Calculated properties

| Compound | Symmetry | Case | Method | Volume [Å^3/atom] | measured |
|---|---|---|---|---|---|
| Rb₄Pd₂PoSe₂S | Pmma | - | vdW-DF3-opt2 | 29.9 | - |
| 1T-GeS2 | P-3m1 | - | HSE06+D3 | 18.7 | GeS2 (I-42d): volume 22.88 Å³/atom (diffraction) |
| LaNi₁₂ | I4/mmm | - | r²SCAN | 12.2 | - |
| V₂MoGe₂ | P4/mbm | - | r²SCAN | 14.4 | - |
| Ag₂Ru₃Te₆S | Pmn2₁ | - | r²SCAN+rVV10 | 22.1 | - |
| antimony(V) sulfide | P2₁ | - | r²SCAN+rVV10 | 27.1 | - |
| Sr₇Ca₄W₂Re₂O₂₄ | I4₁/a | - | r²SCAN | 13.8 | - |
| MgCu3 | P63/mmc | - | r²SCAN | 13.0 | - |
| Tl₂Sr₂O₅ | Cmc2₁ | - | r²SCAN | 15.7 | - |
| InBi₃ | Pm3̄m | - | r²SCAN+rVV10 | 30.0 | - |
| Zn₂AuGaTe₄ | I4̄2m | - | r²SCAN+rVV10 | 28.8 | - |
| Ta7Fe17Al8 | Fm-3m | - | r²SCAN | 12.4 | - |
| akimotoite (MgSiO3) | R-3 | - | HSE06 | 8.7 | volume 8.75 Å³/atom (diffraction) |
| InS₉ | R3̄ | - | HSE06 | 24.9 | - |
| BaAg3Se3 | Cmcm | - | r²SCAN+rVV10 | 25.9 | - |
| Y2Zn15Ga2 | R-3m | - | r²SCAN | 15.7 | - |
| KNb3O6(SeO3)2 | R32 | - | r²SCANh | 15.2 | - |
| HfB₂O₅ | Fdd2 | - | r²SCAN | 8.5 | - |
| CaNiCo₂O₆ | R3̄ | - | r²SCAN+rVV10 | 11.0 | - |
| RbLuZnF₆ | Imma | - | PBE0 | 18.5 | - |
| Al2Si7C7N2 | Pmn21 | - | r²SCAN | 10.4 | - |
| Na3HSe | Pm-3m | - | r²SCAN | 18.2 | - |
| LiNb₁₃O₃₃ | C2/m | - | r²SCAN | 14.1 | - |
| PbLaBi₃Nb₂O₁₁Te | P2₁ | - | r²SCAN | 15.6 | - |
| AgMg₂ScS₄ | Cmmm | - | r²SCAN+rVV10 | 18.4 | - |
| Ga3Mo4Se10S | P321 | no spin | r²SCAN+rVV10 | 22.4 | - |
| Sr₃Co(CN)₃ | P6₃/m | - | r²SCAN | 17.6 | - |
| Hf₃V₄N₈ | P6₃/mmc | - | r²SCAN | 10.2 | - |
| Cu₃AsO₃ | I4̄3d | - | r²SCAN+U | 14.5 | - |
| Al₂SiSe | I4̄2d | - | r²SCAN+rVV10 | 23.3 | - |
| boron trifluoride | Cmc2₁ | - | r²SCAN+rVV10 | 12.1 | BF3 (P-1): volume 14.54 Å³/atom (diffraction) |
| LuTaO4 | I41/a | - | r²SCAN | 11.9 | LuTaO4 (P2/c): volume 11.92 Å³/atom (diffraction) |